formula  space group  case  method  remark  result  experimental value
Ta2N  P-31m  -  GGA-PBE  -  lattice constant a 5.317 Å; lattice constant c 4.959 Å  a = 5.285, c = 4.919 Å
SnSi3C4  P-43m, No. 215  -  PBEsol+D3(BJ)  -  volume 11.5 Å³ per atom  -
Ga2AlAs2Sb  P1, No. 1  neutral vacancy on the gallium sublattice (V_Ga) (site 3 of 4), relative to the pure elements, supercell of 24 atoms  GGA-PBEsol  doubtful: it includes the strain energy of another functional's geometry  formation energy 3.01 eV  -
TiSiN2O  Cm, No. 8  -  DFT-LDA  -  calculated band gap 1.96 eV  -
In2Ga3AlAs6  Pm, No. 6  germanium dopant on a gallium site (Ge_Ga) (site 1 of 3), 1 in every 6 substituted  PET-OMat-S (machine-learned potential)  -  substitution energy 0.93 eV  -
IGZO  R3m, No. 160  lead dopant on a gallium site (Pb_Ga), 1 in every 4 substituted  PBE+D3  doubtful  net spin moment of the cell 0.001 μB; largest spin moment on one atom 0.000 μB  -
rhombohedral K2Sn2O3  R-3m  -  r²SCAN  -  formation energy -1.63 eV per atom  -
Sn2CGe  R3m  (11-20) surface, 7.7 Å film  DFT-LDA  -  electron affinity 4.32 eV  -
Hf2SnSiO8  I-4m2  neutral Sn-on-Hf antisite (8-fold site), 24-atom cell, from the pure elements  GGA-PBE  doubtful  formation energy 6.59 eV  -
Li3Bi  P63/mmc  (0001) surface, 16.9 Å film  GGA-PBE  -  ionization potential 2.97 eV  Li3Bi (Fm-3m): ionisation energy = 3.6 eV (photoemissive threshold)
TiMn2B6  R-3m, No. 166  neutral vacancy on the manganese sublattice (V_Mn), 36-atom host supercell  GGA-PBE  -  mean outward shift of the defect site's first shell of neighbours -0.033 Å; largest shift of a host atom 0.044 Å  -
Si2CGe(11-20) slab  R3m, No. 160  film thickness 3.4 Å  DFT-LDA  -  ionization potential 4.97 eV  -
Ta3AlC2 MAX phase  -  nitrogen dopant on a carbon site (N_C), 8.33% N doping  GGA-PBEsol  -  density of states within about 0.4 eV of the Fermi level 0.216 states/eV per atom  -
gallium selenide  -  neutral antisite gallium on the selenium sublattice (Ga_Se) in a sheet, 36-atom host supercell  revPBE+D3(BJ)  -  largest spin moment on one atom 0.279 μB  -
CoNi2Si6  Immm, No. 71  arsenic dopant on a silicon site (As_Si) (next to 2 Co and 2 Ni), 1 in every 24 substituted  AM05  -  density of states within about 0.4 eV of the Fermi level 0.203 states/eV per atom  -
CdZnO2  R3m, No. 160  -  SevenNet-0 (machine-learned potential)  -  formation energy -1.21 eV per atom  -
MgNiO2(10-10) slab  R-3m, No. 166  film thickness 3.5 Å  PET-OMat-S (machine-learned potential)  -  surface energy 1.80 J/m²  -
InGaN2(010) slab  Cm, No. 8  film thickness 6.7 Å  PW91  doubtful: it includes the strain energy of another functional's geometry  surface energy 1.39 J/m²  -
Pt  Fm-3m  neutral Pt vacancy, 27-atom cell  GGA-PBE  -  density of states within about 0.4 eV of the Fermi level 1.451 states/eV per atom  -
Ga2Al2GeO8  C2/m  -  r²SCAN  -  lattice constant a 11.92 Å; lattice constant b 2.943 Å; lattice constant c 9.283 Å  -
Sc4YN5  C2/m, No. 12  -  GGA-PBE  -  volume 12.2 Å³ per atom  -
rhombohedral Bi  R-3m  (0001) surface, 3.8 Å film  DFT-LDA  -  ionization potential 4.92 eV  -
NbW2  I4/mmm, No. 139  neutral vacancy on the niobium sublattice (V_Nb), 27-atom host supercell  GGA-PBE  -  density of states within about 0.4 eV of the Fermi level 0.653 states/eV per atom  -
In2Ga3Sb5  Imm2, No. 44  -  GGA-PBEsol  without LO-TO splitting  highest zone-center phonon frequency 213 cm⁻¹  -
titanium dioxide  P3121, No. 152  fluorine dopant on an oxygen site (F_O), 1 in every 18 substituted  r²SCAN  -  substitution energy 0.75 eV  -
tetragonal lanthanum oxychloride  -  -  PBE+D3  -  calculated band gap 4.09 eV  -
MoFe(010) slab  Cmme, No. 67  film thickness 4.2 Å  GGA-PBE  doubtful: it includes the strain energy of another functional's geometry  surface energy 2.45 J/m²  -
Hf2ZrS6  C2/m, No. 12  nanosheet, 2L  HSE06@PBE  -  calculated smallest direct gap 2.208 eV  -
TiVO4(100) slab  I-4m2, No. 119  film thickness 5.7 Å  GGA-PBE  -  work function 4.71 eV  -
SnHfGe2  R3m, No. 160  arsenic dopant on a germanium site (As_Ge) (next to 3 Hf and 1 Sn), 7.14% As doping  GGA-PBE  -  lattice constant a 4.345 Å; lattice constant c 21.60 Å; mean distance from the doped site to its 4 nearest neighbours 2.684 Å; change in volume per atom -0.250 %  -
Ni2TlS2  I4/mmm  -  DFT-LDA  -  density of states within about 0.2 eV of the Fermi level 0.865 states/eV per atom  -
Hf2SiGeO8  Cmmm, No. 65  -  r²SCAN  -  formation energy -2.92 eV per atom  -